Computed values

formula; symmetry; case; functional; remark; result; observed
Zr2CN(11-20) surface; #166; 4.9 Å thick film; PBEsol; -; surface energy 3.36 J/m2; -
Se; #152; substitutional I, on 1 of 27 sublattice sites; PBEsol+D3(BJ); doubtful: it includes the strain energy of another functional's geometry; substitution energy 0.43 eV; -
IrCo6; #148; -; PBEsol; -; volume 10.9 Å³/atom; -
CdZnSe2; P3m1; (11-20) surface, 8.3 Å film; HSE06@PBE; -; calculated band gap 2.66 eV; bulk CdZnSe2 (alloy, F-43m): band gap 2.1 eV (experimental value quoted from Adachi's 2009 compilation)
Pt2Si; #157; Sb incorporated on the Si sublattice (9-fold site), on 1 of 9 sublattice sites; PBEsol; -; "lattice constant a 6.629 Å; lattice constant c 3.500 Å; mean distance from the doped site to its 9 nearest neighbours 2.651 Å; change in volume per atom 3.028 %"; -
ordered Bi2Te1.5Se1.5; -; neutral Te-on-Se antisite defect (3-fold site) in a sheet, 20-atom host supercell; r2SCAN; -; "calculated widest gap near the Fermi level 1.202 eV; calculated gap between filled and empty levels 1.202 eV"; -
TaMoS4; #6; sheet, 2 ML; LDA; -; work function 6.20 eV; -
ordered In0.4Ga0.2Al0.4P(11-20) surface; #160; 4.0 Å thick film; HSE06+D3(BJ); -; calculated band gap 2.79 eV; -